PET-OMat-S (machine-learned potential) gives Na2Cu2CrTe4 [C2/m] a mean atomic volume of 25 Å³/atom.

MACE-MPA-0+D3(BJ) (machine-learned potential) gives monoclinic C₁₂H₁₂S₄ [P2₁/c] (P = 4 GPa) a mean atomic volume of 9 Å³/atom. In experiments on C12H12S4 (P21/c) at ambient pressure, the volume is 10.66 Å³/atom (296 K, diffraction).

r²SCAN+SOC predicts that hexagonal La₆InPb₂ [P-62m] has a mean atomic volume of 34 Å³/atom.

DFT-LDA gives orthorhombic Ti₃Ir₂PdGaAl₂ [Amm2] a mean atomic volume of 15 Å³/atom.

PET-OMat-S (machine-learned potential) gives La2CoCuO6 [R-3] a mean atomic volume of 12 Å³/atom.

r2SCAN meta-GGA predicts that hexagonal TaHg₃ [P-6m2] has a mean atomic volume of 21 Å³/atom.

SevenNet-0 (machine-learned potential) gives tetragonal TiMnCo₄Sn₂ [P4/nmm] a mean atomic volume of 14 Å³/atom.

vdW-DF3-opt2 gives cubic Rh₇Ag [Fm-3m] ((001) in-plane biaxial strain of +2.4%) a mean atomic volume of 14 Å³/atom.

r2SCAN meta-GGA gives tetragonal thorium disulfide [P4/nmm] a mean atomic volume of 23 Å³/atom. Experimentally, ThS2 (Pnma) has a volume of 22.29 Å³/atom (diffraction).

rev-vdW-DF2 gives W3TiSe8 [P-6m2] a mean atomic volume of 21 Å³/atom.

PET-OMat-S (machine-learned potential) predicts that orthorhombic NbWRuNi₅ [Pmm2] ((001) in-plane biaxial strain of -1%) has a mean atomic volume of 13 Å³/atom.

PET-MAD-S 1.6 (machine-learned potential) predicts that trigonal BaInAlF₆ [P312] has a mean atomic volume of 18 Å³/atom.

HSE06 hybrid DFT predicts that rhombohedral Ac₂OH₄ [R-3m] has a mean atomic volume of 14 Å³/atom.

DFT-LDA predicts that tetragonal Mg₃CoAu₂ [P4/mmm] has a mean atomic volume of 15 Å³/atom.

DFT (PBEsol) predicts that orthorhombic V₂NiRh [Cmcm] (+1% axial strain in the [100] direction) has a mean atomic volume of 12 Å³/atom.

optB88-vdW predicts that tetragonal LaCdIn₅ [P4/mmm] has a mean atomic volume of 28 Å³/atom.

EAM (force field) predicts that orthorhombic Co₃Pt₂PdNi₂ [Pmmm] (+1.2% axial strain in the [001] direction) has a mean atomic volume of 12 Å³/atom.

DFT-LDA predicts that triclinic C₂₀H₁₀N₂ [P-1] (P = 4 GPa) has a mean atomic volume of 8 Å³/atom. Experiment gives C20H10N2 (P-1) at ambient pressure a volume of 10.24 Å³/atom (100 K, diffraction).

HSE06 hybrid DFT gives orthorhombic Ca₃SiO [Pnma] ((010) in-plane biaxial strain of +1%) a mean atomic volume of 21 Å³/atom. Measurements on unstrained Ca3SiO (Pnma) find a volume of 20.98 Å³/atom (diffraction).

PET-OMat-S (machine-learned potential) predicts that cubic Ba₂SrIrSe₆ [Fm-3m] has a mean atomic volume of 31 Å³/atom.

DFT (PBEsol) predicts that rhombohedral CoRh₃As₄S₄ [R3] has a mean atomic volume of 15 Å³/atom.

r2SCAN meta-GGA predicts that hexagonal TiWAlC [P-6m2] (-1% axial strain in the [1-100] direction) has a mean atomic volume of 13 Å³/atom.

r2SCAN meta-GGA gives orthorhombic BaMn₂NP [Cmcm] (remark: not the ground state; doubtful: it relaxed to a cell whose proportions differ from the given one's by over 8%) a mean atomic volume of 19 Å³/atom.

r2SCAN meta-GGA gives SnGeSe2 [R-3m] a mean atomic volume of 25 Å³/atom.